Calculated properties

According to r²SCAN, double perovskite Cs2AgInF6 in Fm-3m (+3% uniaxial strain along [001]) has a mean atomic volume of 19 Å3/atom. At the LDA level, GaAlNSb in R3m shows a mean atomic volume of 18 Å3/atom. At the PET-OMat-S (machine-learned potential) level, α-bismuth monoiodide in C2/m (initialized in form 2 of C2/m) (remark: doubtful: it includes the strain energy of another functional's geometry) shows an energy relative to the C2/m (form 1) phase of 4.43 meV atom⁻¹. According to PBE, Zr3NbC4 in R-3m (ε_[1-100] = -1.2%, uniaxial) has a theoretical bandgap of 0.0 eV. At the PBE level, SrCaMn2Bi4 in P4mm (ε_[100] = -1.2%, uniaxial) (remark: not the ground state) shows a total magnetic moment per atom of 1.0 Bohr magnetons per atom. At the PW91 level, GaScO3 in C2/m shows a theoretical bandgap of 3.4 eV. In the lab, BaPbO3 (Imma) shows a volume of 15.44 Å³/atom (diffraction). At the MACE-MPA-0 (machine-learned potential) level, barium metaplumbate (BaPbO3) in Imma shows a mean atomic volume of 16 Å3/atom. At the Stillinger-Weber (force field) level, Cd2ZnS2Se in Imm2 (ε_[010] = -1.2%, uniaxial) shows a mean atomic volume of 24 Å3/atom.